First-principles data

ZrTiO4 (I-4m2) by SevenNet-l3i5 (machine-learned potential) (remark: without LO-TO splitting) → top optical phonon 637 cm-1; vs lab value: ZrTiO4 (alloy, Pbcn): highest zone-centre phonon 799 cm⁻¹ (Raman spectroscopy)
ordered PbSnSe1.5S0.5 (I4/mmm), at 1.5 GPa by DFT (LDA) → volume 25 Å³/atom
Al2NP (P3m1), -3% biaxial strain in the (0001) plane by optB88-vdW → energy relative to the unstrained cell 21.84 meV/atom, mean in-plane stress, positive in tension -7.770 GPa
AgAl4 (I4/mmm) by DFT-PBEsol → resistivity times mean free path, ρλ (along c) 10.62 10⁻¹⁶ Ω m²